DFT results

H1 Li3 O4 Te1 (P2_1/m) / r2SCAN+rVV10 / cell volume per atom: 11.3 Å3/atom [measured: volume 11.85 Å³/atom (293 K, diffraction)]
Bi1 In2 (P6_3/mmc) / r2SCAN+rVV10 / cell volume per atom: 28.3 Å3/atom
Ruddlesden–Popper LiLaTiO4 / r2SCAN+rVV10 / cell volume per atom: 12.1 Å3/atom [measured: volume 12.28 Å³/atom (diffraction)]
Ac1 Br1 S1 (R-3m) / r2SCAN+rVV10 / cell volume per atom: 31.6 Å3/atom
Os1 Ta2 (P4/nmm) / r2SCAN / cell volume per atom: 16.7 Å3/atom
Gd1 Ru2 (P6_3/mmc) / r2SCAN / cell volume per atom: 17.9 Å3/atom
F12 Pb2 Sr3 Tl2 (Cm) / r2SCAN / cell volume per atom: 18.7 Å3/atom
Ba1 Cu1 Er1 Se3 (Cmcm) / r2SCAN / cell volume per atom: 25.5 Å3/atom
Ga2 S3 (Cmc2_1) / r2SCAN+rVV10 / cell volume per atom: 20.0 Å3/atom [measured: Ga2 S3 (Cc): volume 21.34 Å³/atom (294 K, diffraction)]
Bi2 Cl9 Cs3 (R3m) / r2SCAN+rVV10 / cell volume per atom: 32.3 Å3/atom
tetragonal BiOBr (P4/nmm) / r2SCAN+rVV10 / cell volume per atom: 20.9 Å3/atom [measured: volume 20.64 Å³/atom (diffraction)]
CsCl-type LiAl / r2SCAN+rVV10 / cell volume per atom: 15.2 Å3/atom